When rhombohedral boron nitride (at a pressure of 3 GPa) is calculated with HSE, the computed minimum direct energy gap is 6.153 eV. Experimentally, BN (hexagonal layered, P63/mmc) has a smallest direct gap of 6.36 eV (film, 300 K, photocurrent excitation spectroscopy).